Calculations on NiNbTe (space group P3m1) (in the NiSbTe lattice) with BEEF-vdW yield a minimum optical phonon frequency ω_min at the Γ point (imaginary modes negative) of 126.7 cm-1.
With r2SCAN+SOC, we obtain for Ca2FeO3 (space group Immm) a DOS near EF (about ±0.2 eV) of 0.253 states/eV per atom and a largest single-atom μ_orb (magnitude) of 0.041 μ_B.
With PBEsol, we obtain for TlIn4I5 (space group Immm) a length of lattice vector a of 4.822 Å, a b of 6.821 Å, a c lattice constant of 24.12 Å, a density of 5.435 g/cm³, a mean nearest-neighbour distance of 3.403 Å and an average distance between I and its 6 nearest neighbours of 3.410 Å.
Calculations on LiNbRhTl (space group F-43m) with MS1 yield a hole eff. mass (directional harmonic avg.) of 0.341 mₑ.
With MACE-MPA-0 (machine-learned potential), we obtain for LaTiPt2Al (space group I-4m2) (remark: without LO-TO splitting) an ω_max(Γ) of 277 cm-1.
With r2SCAN, we obtain for In6P2AsSb3 (space group P3m1) a volume of 31 Å³ per atom.
Experimentally, Sr2CaMoO6 (P21/c) has an optical gap of 2.7 eV (at room temperature, from the onset of optical absorption). With r2SCAN, we obtain for Sr2CaMoO6 (space group C2/m) a calculated Eg (direct) of 2.720 eV.
With SOGGA, we obtain for BaAu2Zn2 (space group I4/mmm) a DOS near EF (about ±0.2 eV) of 0.452 states/eV per atom.